- NpPd2Si2 (space group I4/mmm), Zn_Si defect, 1-in-10 replacement: PET-OMat-S (machine-learned potential) (remark: not the ground state) substitutional energy 1.04 eV
- TlSnCl3 (thallium tin trichloride) (space group P-1), Ga_Sn defect, 1-in-6 replacement: DFT-LDA total spin moment per cell 0.999 μB, largest atomic spin magnetic moment 0.339 μB
- antiperovskite Sr3SnO: HISS+SOC theoretical occupied-unoccupied gap 0.170 eV
- In6P2As3Sb (space group P2/m), (110) surface, 10.3 Å film: PET-MAD-S 1.6 (machine-learned potential) surface energy per unit area 0.51 J/m^2
- MgLaAg2 (space group P6_3/mmc): PET-OMat-S (machine-learned potential) C44 16.69 GPa, Poisson's ratio (Hill) 0.356, longitudinal wave velocity of the polycrystalline aggregate 3.469 km s⁻¹, transverse wave speed c_T in a polycrystalline solid 1.639 km s⁻¹, Debye temperature derived from elastic moduli 189.3 K
- Sr2ZnPAs (space group P2_1/m): PBEsol+D3(BJ) (remark: doubtful: it includes the strain energy of another functional's geometry) formation energy per atom -0.90 eV atom⁻¹
- BaSrScTiO6 (space group F-43m): vdW-DF-cx mean atomic volume 13.2 Å^3/atom
- Mo2SeTe3 (space group P2/m), I_Se defect, 1-in-4 replacement: DFT-LDA (remark: doubtful: it includes the strain energy of another functional's geometry) substitutional energy 0.66 eV
- KMnTe2 (space group I-4m2), (100) surface, 4.3 Å film: hybrid DFT (HSE06) density of states within about 0.2 eV of the Fermi energy 0.224 states/eV per atom, spin polarization ratio near the Fermi energy 99.99 %, largest atomic spin magnetic moment 4.248 μB
- CuSeO4 (space group P-1), F substituting for O (site 2 of 4), 1 in 24: r2SCAN+D4 total spin moment per cell 5 μB, largest atomic spin magnetic moment 0.699 μB
- Ba2ScTaO6 (space group P4/mmm): hybrid DFT (HSE06) theoretical max. energy gap near E_F 2.370 eV, theoretical occupied-unoccupied gap 2.370 eV [expt.: Ba2ScTaO6 (Fm-3m): band gap = 4.66 eV (powder, diffuse reflectance)]
- AgCuGa4 (space group P4/mmm), Pb substituting for Ag, 1 in 4: TM density of states within about 0.4 eV of the Fermi energy 0.305 states/eV per atom
- MgCd5Te6 (space group P2), Bi_Cd defect (site 3 of 3), 1-in-10 replacement: hybrid DFT (HSE06) (remark: doubtful) total spin moment per cell 0.250 μB, largest atomic spin magnetic moment 0.065 μB
- Ag3Cu2Al3 (space group R3m), (11-20) surface, 5.7 Å film: hybrid DFT (HSE06) (remark: doubtful: it includes the strain energy of another functional's geometry) surface energy per unit area 0.99 J/m^2
- Ti4Pt3NiGe4 (space group Amm2), Sb_Ge defect (next to 4 Pt), 1-in-8 replacement: hybrid DFT (HSE06) (remark: doubtful: it includes the strain energy of another functional's geometry) substitutional energy 0.88 eV
- CrRh3 (1 1 1) surface (space group Pm-3m), 6.5 Å thick: DFT (PBEsol) work function Φ 5.02 eV
- ZrTa4C3 (space group P6_3/mmc): WC density of states within about 0.4 eV of the Fermi energy 0.497 states/eV per atom
- Ta3Ge2 (1 0 0) surface (space group P4/mbm), 13.6 Å thick: r2SCAN+SOC density of states within about 0.2 eV of the Fermi energy 0.450 states/eV per atom
- Co2Al5 (space group P6_3/mmc): rev-vdW-DF2 density of states within about 0.4 eV of the Fermi energy 0.282 states/eV per atom
- Ga3AlP3As (space group Pmm2), neutral Ga-on-As antisite (next to 4 Al), 32-atom cell, from the pure elements: SevenNet-l3i5 (machine-learned potential) energy of formation 2.39 eV
- VCo3 (space group Pm-3m), W_V defect, 1-in-8 replacement: hybrid DFT (HSE06) substitutional energy 0.82 eV
- Sc5Al3N8 (space group P-4), neutral Sc vacancy (site 2 of 4), 32-atom cell: B3PW91 (remark: doubtful: the cell, or its vacuum, may be too small for this result) theoretical max. energy gap near E_F 1.493 eV, theoretical occupied-unoccupied gap 0.000 eV
- Cs2TeCl4I2 (space group I4/m), Va_Te[0] defect, 36 atoms per supercell: DFT (r2SCAN) average outward displacement of the defect's nearest neighbors -0.282 angstrom, maximum displacement of a host atom from its unrelaxed position 1.947 angstrom
- Rh8Al7Sb (space group Cmmm), mid pair: DFT (r2SCAN) closest separation of the Sb atom pair 4.142 angstrom